double perovskite Ba2MgWO6 (Fm-3m) by optB88-vdW => volume 13 Å3/atom [measured: volume = 13.35 Å³/atom (diffraction)]
alpha-NiS (P63/mmc) by rVV10 => volume 14 Å3/atom [measured: volume = 13.60 Å³/atom (diffraction)]
C14 TaFe₂ by rev-vdW-DF2 => volume 13 Å3/atom
Pd (Fm-3m) by r2SCANh => volume 15 Å3/atom [measured: volume = 14.71 Å³/atom (diffraction)]